Computed values

Cs1 La1 Na1 O6 Ru1 [F-43m] by DFT-r2SCAN => formation energy -1.8 eV/atom
Nb-W compound NbW7 [P4/mmm], +3.6% uniaxial strain along [110] by r2SCAN-L => density of states within about 0.2 eV of the Fermi level 0.376 states/eV per atom
thallium indium chloride TlInCl6 [C2] by rev-vdW-DF2 => volume 27 Å³/atom
Nb-Mo-Cu compound Nb2MoCu [P4/mmm] by PET-MAD-S 1.6 (machine-learned potential) => volume 16 Å³/atom
C2 Hf3 Te2 Zr1 [P3m1] by DFT-r2SCAN => density of states within about 0.2 eV of the Fermi level 0.213 states/eV per atom, shear modulus (Hill average) 101.9 GPa, Young's modulus (Hill average) 248.6 GPa, elastic constant C11 268.1 GPa, elastic constant C12 78.20 GPa, elastic constant C13 87.92 GPa
Cu1 F2 O3 W1 [P2_1/m], at 16 GPa by CAM-B3LYP (remark: doubtful: the step to a band edge, which was taken from another method's bands, may not hold here) => calculated band gap 7.4 eV
Ag4 Cd2 Ge1 S8 Si1 [Pm], -1% biaxial strain in the (001) plane by DFT-PBEsol => hole mass (harmonic mean over directions) 0.581 m_e, energy relative to the unstrained cell 1.112 meV/atom, mean in-plane stress, positive in tension -0.767 GPa
4H-gallium(II) selenide, +1.2% uniaxial strain along [1-100] by HSE06+D3 => volume 25 Å³/atom; vs measured: unstrained GaSe (P63mc): volume 24.41 Å³/atom (diffraction)
Ag2 Be1 Ge1 S1 Te3 [P1] by DFT-r2SCAN => hole mass (harmonic mean over directions) 0.238 m_e, median energy of the optical transitions 3.798 eV
Ca1 Co1 La2 O12 Sr1 Te2 [R3] by r2SCAN+rVV10 => mean electron effective mass 3.61 m_e
lanthanum chromium aluminum oxide LaCr2AlO6 [R3] by HSEsol (remark: not the ground state; without LO-TO splitting) => highest zone-center phonon frequency 755 cm-1
rutile stannic oxide by MACE-MPA-0 (machine-learned potential) => shear modulus (Hill average) 84.54 GPa, Young's modulus (Hill average) 218.2 GPa, elastic constant C11 218.8 GPa, elastic constant C12 139.3 GPa, elastic constant C13 130.1 GPa, elastic constant C33 355.1 GPa; vs measured: shear modulus 98 GPa (polycrystal, ultrasonic), Young's modulus 263 GPa (298 K), C11 261.7 GPa (cassiterite (rutile structure), 298 K), C12 177.2 GPa (cassiterite (rutile structure), 298 K), C13 155.5 GPa (cassiterite (rutile structure), 298 K), C33 449 GPa (single crystal, ultrasonic pulse superposition)
Sc-Fe-In compound Sc2FeIn [P4/mmm] by DFT-HSE06 => density of states within about 0.2 eV of the Fermi level 0.189 states/eV per atom, mean Fermi velocity 8.941 10⁵ m/s
Cu-Ag compound Cu7Ag2 [P-31m], +1.5% shear strain between [0001] and [1-100] by DFT-PBEsol (remark: doubtful) => density of states within about 0.2 eV of the Fermi level 0.268 states/eV per atom
niobium antimonide Nb5Sb [Cmmm] by PET-OMat-S (machine-learned potential) => formation energy -0.1 eV/atom
manganese copper germanide Mn5CuGe2 [Amm2], -1% uniaxial strain along [010] by DFT-r2SCAN => net magnetic moment 2.2 μB/atom
TaSeS [P-3m1] by r2SCAN+D3(BJ) => density of states within about 0.4 eV of the Fermi level 0.479 states/eV per atom
Hg4MgSe2Te3 [R3m] by DFT-r2SCAN => volume 33 Å³/atom
ZnZrO3 [I4/mcm] by rigid-ion Morse (force field) => lowest optical phonon at the zone centre (negative if imaginary) -263.2 cm⁻¹
Mo-Cu compound MoCu [Pm-3m] by PET-OMAD-S (machine-learned potential) => energy relative to the Pmma structure 258.6 meV/atom
Pb2Zn2S3Te [Amm2] by DFT-r2SCAN => volume 28 Å³/atom
Y2MnZn4Ga3 [P-4m2] by SCAN => calculated band gap 0.0 eV
NaAlAs [C2/m] by DFT (LDA) => calculated band gap 0.0 eV
Fe3Cu3C2 [R32] by DFT-PBEsol => volume 10 Å³/atom